Compound	Symmetry	Case	Functional	Remark	Result	measured
AlB2-type ZrB2	P6/mmm	-1.2% biaxial strain in the (0001) plane	PET-MAD-S 1.6 (machine-learned potential)	-	energy relative to the unstrained cell 3.341 meV/atom; mean in-plane stress, positive in tension -4.465 GPa	-
SnSi7	P-43m	-	TPSS	-	volume 22 Å³/atom	-
GeSnO₃	Pm3̄m, no. 221	-	DFT (PBEsol)	-	formation energy -1.1 eV/atom	-
RuCo₃Si₄	R3, no. 146	-	r2SCAN meta-GGA	-	net magnetic moment 0.2 μB/atom	-
MgCdZn₂S₄	Pm, no. 6	-	DFT (PBE)	-	density 3.691 g/cm³; mean distance to the nearest neighbour 2.395 Å; lattice constant a 6.529 Å; lattice constant b 3.972 Å; lattice constant c 6.866 Å; β of the conventional cell 90.03 °	-
In₄As₃Sb	Pmm2, no. 25	-	DFT (PBEsol)	-	formation energy -0.2 eV/atom	-
scheelite hafnium germanate	-	+6.75% shear strain between [100] and [001]	r2SCAN meta-GGA	-	theoretical smallest direct gap 4.984 eV	-
Ca5As3H	P63/mcm	+1% biaxial strain in the (0001) plane	B3LYP	-	theoretical band gap 1.5 eV	-
La₂TiBiO₆	P4/mmm, no. 123	-	DFT-LDA	-	formation energy -2.7 eV/atom	-
zinc-blende SiGe	-	+1.5% biaxial strain in the (001) plane	GFN1-xTB (tight binding)	without LO-TO splitting	highest zone-center phonon frequency 323 cm-1	Si0.5Ge0.5 (diamond-type random alloy, Fd-3m): highest zone-centre phonon = 490 cm⁻¹ (film, 300 K, Raman scattering)
In₂Fe₂CSe	P4mm, no. 99	+1.6% biaxial strain in the (001) plane	DFT-LDA	-	density of states within about 0.2 eV of the Fermi level 0.546 states/eV per atom	-
cubic SrTiO3	Pm-3m	+1.5% biaxial strain in the (001) plane	rigid-ion Morse (force field)	-	lowest optical phonon at the zone centre (negative if imaginary) 162.0 cm⁻¹	-
SnGe₄Te₅	I4/mmm, no. 139	at 2 GPa	PET-OMat-S (machine-learned potential)	-	volume 27 Å³/atom	-
Ba2SrHf3O9	Cmmm	-	MACE-MPA-0+D3(BJ) (machine-learned potential)	-	volume 14 Å³/atom	-
silver gallium telluride	P4/mmm, no. 123	at 1 GPa	DFT (PBE)	-	lattice constant a 4.141 Å; lattice constant c 5.814 Å; density 7.208 g/cm³; mean distance to the nearest neighbour 2.907 Å; mean distance from the Ga site to its 6 nearest neighbours 2.921 Å	AgGaTe2 (chalcopyrite, I-42d) at ambient pressure: density = 6.08 g/cm³ (298 K)
beta-tin silicon	I4₁/amd, no. 141	+2% biaxial strain in the (001) plane	DFT (PBE)	without LO-TO splitting	highest zone-center phonon frequency 288 cm-1	unstrained Si (diamond cubic, Fd-3m): highest zone-centre phonon = 520 cm⁻¹ (single crystal, micro-Raman)
anatase (titanium dioxide)	-	on the lattice of NbO2	DFT (PBEsol)	-	mean distance to the nearest neighbour 1.916 Å; mean distance from the Ti site to its 6 nearest neighbours 1.981 Å	-
Mg₂TiSiO₆	R3̄, no. 148	R-3 order with 100% unlike pairs	DFT (PBEsol)	-	mean electron effective mass 1.90 m_e	-
AlBN₂	P4̄m2, no. 115	+2% biaxial strain in the (110) plane	DFT (PBEsol)	-	volume 8 Å³/atom	-
Cu₂CdSiSe₄	I4̄, no. 82	+1.2% biaxial strain in the (001) plane	DFT (PBEsol)	-	mean electron effective mass 0.06 m_e	-
Al4P3As	I-42m	-0.5% biaxial strain in the (001) plane	HSE06@PBE	-	theoretical band gap 2.1 eV	-
Ti5V3Si8	Cmmm	+2% uniaxial strain along [001]	r2SCAN meta-GGA	-	lattice constant a 8.363 Å; lattice constant b 14.87 Å; lattice constant c 3.567 Å; density 4.617 g/cm³; mean distance to the nearest neighbour 2.554 Å; shortest distance from Si to its first shell of neighbours 2.527 Å	-
CuZn₃O₄	Pm, no. 6	-	MACE-MPA-0 (machine-learned potential)	-	shear modulus (Hill average) 29.84 GPa; Young's modulus (Hill average) 82.92 GPa	-
Ti₂Ni₂GeSi₃	Pm, no. 6	-	RPBE	-	density of states within about 0.2 eV of the Fermi level 0.569 states/eV per atom	-
InVP2I2	P-6m2	+1% biaxial strain in the (0001) plane, other dimensions held	MS2	-	theoretical band gap 0.0 eV	-
MgCd₂ZnS₄	P3m1, no. 156	P3m1 order with 20% unlike pairs	WC	doubtful: it includes the strain energy of another functional's geometry	formation energy -0.9 eV/atom	-
Co3NiSn2	Amm2	-	DFT (PBEsol)	-	formation energy 0.0 eV/atom	-
Ta₅NbN₆	R3, no. 146	-	DFT (PBE)	-	density of states within about 0.4 eV of the Fermi level 0.258 states/eV per atom	-
thorium tritelluride	-	isolated sheet	r2SCAN meta-GGA	-	lattice constant a 4.445 Å; lattice constant b 6.289 Å; mean distance to the nearest neighbour 2.980 Å; height between the outermost atoms 7.039 Å	-
silicon carbide	Cm, no. 8	-	DFT (PBE)	-	mean distance from the C site to its 4 nearest neighbours 1.840 Å	-
HfWO₄	Pmn2₁, no. 31	-1.2% biaxial strain in the (001) plane	DFT-LDA	-	density of states within about 0.4 eV of the Fermi level 0.330 states/eV per atom	-
hafnium titanate	I4₁/amd, no. 141	-	DFT (PBEsol)	-	lattice constant a 6.737 Å; lattice constant c 6.330 Å; density 6.714 g/cm³; mean distance to the nearest neighbour 1.845 Å	HfTiO4 (Pbcn): density = 7.21 g/cm³